RuSe2 in Pa-3, 3 GPa; DFT (PBEsol); cell volume per atom: 17.0 Å³ per atom; vs expt.: RuSe2 (Pa-3) at ambient pressure: volume 17.42 Å³/atom (diffraction)
rock salt ZnO in Fm-3m; DFT (PBEsol); cell volume per atom: 9.8 Å³ per atom; vs expt.: ZnO (P63mc): volume 11.90 Å³/atom (293 K, diffraction)
CaF2-type PtAl2, 1.5 GPa; PET-OMat-S (machine-learned potential); cell volume per atom: 17.4 Å³ per atom; vs expt.: PtAl2 (Fm-3m) at ambient pressure: volume 17.20 Å³/atom (diffraction)
NaNCO in R3m, (0001) biaxial strain, ε = +0.75%; DFT (r2SCAN); cell volume per atom: 14.0 Å³ per atom; vs expt.: unstrained NaNCO (R3m): volume 13.93 Å³/atom (diffraction)